Calculated properties

We ran HSE06 on PbSb2O6-type strontium metaantimonate (P-31m, no. 162) and found that its volume is 14.5 Å³/atom. In the lab, it shows a volume of 14.35 Å³/atom (294 K, diffraction).
When the strontium nickel arsenide SrNi3As3 (Pm-3, no. 200) is calculated with r2SCAN, the volume is 18.7 Å³/atom.
We ran PBEsol on Na2NiBeGa4As3 (R3m, no. 160) and found that its volume is 18.9 Å³/atom.
We ran r2SCAN on ScNb7Ni2 intermetallic (P4/mmm, no. 123) and found that its volume is 16.8 Å³/atom.